First-principles data

SCAN predicts that tetragonal AlInN2 (P-4m2, tetragonal) (fixed ScInN2 cell) has a calculated minimum direct band gap of 0.780 eV. Experimentally, Al0.5In0.5N (alloy, wurtzite, P63mc) has an optical gap of 2.56 eV (film, sputtered on sapphire, degenerate n-type 10^20-10^21 cm-3, Burstein-Moss shifted). PBE+D3 predicts that LiNO3 (R3m) has a calculated minimum direct band gap of 2.526 eV. PBEsol+SOC gives tetragonal Zn2TeSe (P-4m2, tetragonal) (ε_biax = +1% in the (100) plane) a calculated minimum direct band gap of 0.441 eV. As measured, unstrained ZnSe0.5Te0.5 (alloy, F-43m) has a band gap of 2.3 eV. DFT (r2SCAN) gives rhombohedral Cd2SeTe (R3m, rhombohedral) a calculated minimum direct band gap of 0.636 eV. PBE0 predicts that tetragonal Ba3CdP2O (P4/mmm, tetragonal) has a calculated minimum direct band gap of 2.058 eV. HSE06@PBE gives rutile-type zirconium oxide a calculated minimum direct band gap of 5.537 eV. In experiments on ZrO2 (monoclinic, P21/c), the smallest direct gap is 5.3 eV (electron energy loss spectroscopy). HSEsol gives Ba2CaB2O6 (C2/m) a calculated minimum direct band gap of 5.752 eV. HSE06@PBE gives orthorhombic Ge3Si3N8 (Imm2, orthorhombic) (ε_biax = -2% in the (001) plane) a calculated minimum direct band gap of 3.356 eV.